DFT results

Q: What does HSE give for cubic Cu2O (cuprous oxide) (#224) (under 20 GPa)?
A: The computed band gap is 1.9 eV.
In experiments on Cu2O (Pn-3m) at ambient pressure, the band gap is 2.1 eV (direct).

Q: What does HSE give for orthorhombic TiSe2 (titanium diselenide) (#60)?
A: The computed band gap is 0.5 eV.
Measurements on TiSe2 (1T, normal state (1x1x1), P-3m1) find a band gap of 0.07 eV (300 K, earlier equilibrium experiments).

Task: estimate the GGA-PBE result for Ba3Al3Si2GeH3 (R3).
Answer: computed band gap 0.8 eV

Q: What does rev-vdW-DF2 give for orthorhombic BN (boron nitride) (#42) (under 1 GPa)?
A: The computed band gap is 3.2 eV.
Experiment gives BN (hexagonal, P63/mmc) at ambient pressure a band gap of 5.96 eV (indirect).